Zn₂Ag₂LaMg (space group P3̄m1, No. 164); DFT-PBEsol; E_f -0.25 eV per atom
VZr2TiN4 (space group Cmmm); DFT-PBEsol; E_f -1.63 eV per atom
Zn₃S₂Se (space group P6₃mc, No. 186); BEEF-vdW; E_f -0.81 eV per atom
AlGa₅In₂P₈ (space group P3m1, No. 156); DFT-r2SCAN; E_f -0.48 eV per atom
SnCu₂Br₆ (space group R3̄, No. 148); PBEsol+D3(BJ); E_f -0.70 eV per atom
lanthanum scandate (space group R3̄, No. 148); SevenNet-0 (machine-learned potential); E_f -3.48 eV per atom
BaCaO2 (space group P63/mmc); N12; E_f -2.59 eV per atom
InAlAgLa (space group F4̄3m, No. 216); MACE-MPA-0 (machine-learned potential); E_f -0.30 eV per atom
GaInZnTe₂Se₂ (space group C2, No. 5); MACE-MPA-0 (machine-learned potential); E_f -0.51 eV per atom
NbReSSe3 (space group P3m1); rVV10; E_f -0.54 eV per atom
CuSn₂ (space group I4/mcm, No. 140); DFT-HSE06; E_f 0.07 eV per atom
Ga3PNSb (space group Cm); mBEEF (remark: doubtful: it includes the strain energy of another functional's geometry); E_f -0.06 eV per atom
magnesium niobate (space group Amm2, No. 38); r²SCAN+D3(BJ); E_f -2.77 eV per atom [lab value: MgNb2O6 (Pbcn): formation enthalpy = -2576 kJ/mol (powder, DSC heat of reaction of MgO with Nb2O5)]
Ca₆Se₃S₂ (space group C2/m, No. 12); MS0; E_f -2.00 eV per atom
Ga2B2As2PSb (space group P2); DFT (LDA) (remark: doubtful: it includes the strain energy of another functional's geometry); E_f 0.07 eV per atom
Ba2SnOS3 (space group Immm); DFT-PBEsol; E_f -1.68 eV per atom
Co₃Ta₄ (space group P6/mmm, No. 191); DFT-PBEsol; E_f -0.21 eV per atom
Al₆BP₇ (space group R3m, No. 160); DFT-r2SCAN; E_f -0.58 eV per atom
La2C2P4ClF (space group Pm); DFT (LDA) (remark: doubtful: it includes the strain energy of another functional's geometry); E_f -0.78 eV per atom
W2NiAl3 (space group R-3m); PET-OMat-S (machine-learned potential); E_f -0.21 eV per atom
Al₃GaP₃Sb (space group Amm2, No. 38); DFT-HSE06; E_f -0.52 eV per atom
sodium hexafluorozirconate (space group P3̄1m, No. 162); PET-MAD-S 1.6 (machine-learned potential); E_f -3.66 eV per atom
CuAgBr₆ (space group P312, No. 149); DFT (LDA); E_f -0.46 eV per atom
bismuth telluride (space group I4₁md, No. 109); PET-OMat-S (machine-learned potential); E_f -0.01 eV per atom [lab value: Bi2Te3 (hexagonal, R-3m): formation enthalpy = -78.7 kJ/mol (298 K)]